Simulation summary

compound  space group  system  theory  remark  result  experiment
Sc3Pt4Zn2  C2/m  -  LDA  -  average DOS within approximately ±0.2 eV of the Fermi level 0.447 states/eV per atom  -
titanium cobalt platinum silicide Ti$_3$Co$_2$PtSi$_3$  Cm  -  LDA  -  average DOS within approximately ±0.2 eV of the Fermi level 0.716 states/eV per atom  -
Ag-Cu compound Ag$_7$Cu  P4/mmm  -  LDA  -  average DOS within approximately ±0.2 eV of the Fermi level 0.273 states/eV per atom  -
rubidium potassium cobalt telluride RbKCo$_4$Te$_4$  C2/m  ISPIN = 1  LDA  -  average DOS within approximately ±0.2 eV of the Fermi level 1.048 states/eV per atom  -
HfPt2Ni  I4/mmm  -  GAM  -  average DOS within approximately ±0.2 eV of the Fermi level 0.628 states/eV per atom; Fermi-surface average of v$_F$ 3.224 10⁵ m/s; Hill-averaged shear modulus G$_H$ 92.17 GPa; E$_{VRH}$ 237.1 GPa; second-order elastic constant C$_{11}$ 245.3 GPa; second-order elastic constant C$_{12}$ 148.0 GPa  -
Pd-Ni compound Pd$_5$Ni$_4$  Immm  under uniaxial strain of +1% in the [100] direction  r2SCAN  -  average DOS within approximately ±0.2 eV of the Fermi level 0.911 states/eV per atom; spin polarization near E$_F$ -70.57 %; maximum local spin moment 1.014 Bohr magnetons; E$_{strained}$ − E$_{unstrained}$ 0.485 meV atom⁻¹; uniaxial stress (+ tensile, − compressive) 1.420 GPa  -
Sc-Ni-Al compound Sc$_3$Ni$_2$Al  P4/mmm  -  r2SCAN  -  average DOS within approximately ±0.2 eV of the Fermi level 0.618 states/eV per atom  -
calcium iron iridium germanide CaFeIrGe$_2$  I$\bar{4}$m2  -  HISS  -  average DOS within approximately ±0.2 eV of the Fermi level 0.264 states/eV per atom; spin polarization near E$_F$ 24.97 %; maximum local spin moment 3.263 Bohr magnetons  -
TaMoRu3Co3  P-4m2  +1.5% shear, axes [100] and [001]  TPSS  -  average DOS within approximately ±0.2 eV of the Fermi level 0.905 states/eV per atom  -
Sn2Pb3Si3  Amm2  +1.5% biaxial strain in the (001) plane  PBEsol  doubtful: the k-mesh, or the interpolation on it, may be too coarse  average DOS within approximately ±0.2 eV of the Fermi level 0.157 states/eV per atom  -
manganese diboride  P6/mmm  -  WC  not the ground state  average DOS within approximately ±0.2 eV of the Fermi level 0.308 states/eV per atom; Fermi-surface average of v$_F$ 5.038 10⁵ m/s; spin polarization near E$_F$ -1.32 %; maximum local spin moment 1.741 Bohr magnetons  ordered moment 2.6 μB (powder, for Mn, neutron diffraction)
Ca-Au-Pb compound Ca$_5$Au$_4$Pb  P4/mmm  -  WC  doubtful  average DOS within approximately ±0.2 eV of the Fermi level 0.552 states/eV per atom  -
V2Rh3  I4/mmm  on the lattice of V2Pd3  r2SCAN  -  average DOS within approximately ±0.2 eV of the Fermi level 1.247 states/eV per atom  -
Mg$_3$Ag$_2$P$_2$S  P4/mmm  at 12 GPa  r2SCAN  -  average DOS within approximately ±0.2 eV of the Fermi level 0.381 states/eV per atom  -
strontium tin arsenide Sr$_2$SnAs$_2$  Immm  -  r2SCAN  -  average DOS within approximately ±0.2 eV of the Fermi level 0.323 states/eV per atom  -
Ta$_4$AuC$_2$P  P$\bar{6}$m2  -  optB88-vdW  -  average DOS within approximately ±0.2 eV of the Fermi level 0.400 states/eV per atom  -